DFT results

CdSiCl6 (R3, no. 146) by GLLB-SC (remark: doubtful) => harmonic mean of the directional hole effective masses 3.229 m_e
C40 niobium disilicide by r²SCAN => DOS within ~0.4 eV of E_F 0.304 states/eV per atom
Nb6AlSb (Pm-3, no. 200) by PBEsol (remark: doubtful) => DOS within ~0.4 eV of E_F 1.046 states/eV per atom
La3YAl4O12 (Im-3m, no. 229) by r²SCAN+D3(BJ)-ATM => volume per atom 10.6 Å^3/atom
NbWO4 (P-6m2, no. 187), Vac_O^0 (next to 3 Nb), cell size N_atoms = 24 by r²SCAN (remark: doubtful) => DOS within ~0.4 eV of E_F 0.318 states/eV per atom
NiO (R-3m), neutral Li interstitial, 28-atom cell by PBE (remark: doubtful: the moment doesn't fit the electron count, so bands are partly filled on this k-mesh) => calculated largest energy gap near the Fermi level 0.564 eV, calculated E_LUMO − E_HOMO 0.000 eV [experimental value: undoped NiO (R-3m): band gap 3.5 eV (4 K, optical reflectivity)]
LiAlPI (R3m, no. 160) by LDA => DOS within ~0.4 eV of E_F 0.213 states/eV per atom
CdZnS2 (R3m), (11-20) surface, 7.9 Å film by LDA => calculated E_g 2.00 eV
MgCdZn4O6 (Cm, no. 8) by LDA => E_f -1.72 eV atom⁻¹
WRuAl (P-62m, no. 189) by PET-OMat-S (machine-learned potential) => bulk modulus 205 GPa
PdNi (C2/m, no. 12) by PBEsol => magnetic moment per atom 0.52 μB per atom
GeHf3Si2N8 (Pm, no. 6) by PBEsol => density ρ 6.669 g cm⁻³, average distance from each atom to its closest neighbor 1.846 angstrom, unit-cell edge length a 8.198 angstrom, length of lattice vector b 3.187 angstrom, lattice angle β of the conventional cell 116.4 deg, average distance between Hf and its 4 nearest neighbours 2.032 angstrom
GaAl2N3 (P3m1), Hg substituting for Ga, 1 in 4 by SCAN => M_tot per cell 1 μB, highest spin magnetic moment among all atomic sites 0.128 μB
HgTe (F-43m), (110) surface, 4.7 Å film by SCAN (remark: doubtful: it includes the strain energy of another functional's geometry) => surface energy 0.12 J m⁻²
zinc-blende gallium(III) antimonide, Li_i^0, 32-atom simulation cell, Ga-rich chemical potentials by PBEsol (remark: doubtful: it includes the strain energy of another functional's geometry) => ΔE_f -0.57 eV
Sc3In2N5 (C2/m) by r²SCAN => unit-cell edge length a 10.23 angstrom, length of lattice vector b 4.574 angstrom, length of lattice vector c 7.217 angstrom, density ρ 6.026 g cm⁻³, average distance from each atom to its closest neighbor 2.247 angstrom, lattice angle β of the conventional cell 134.8 deg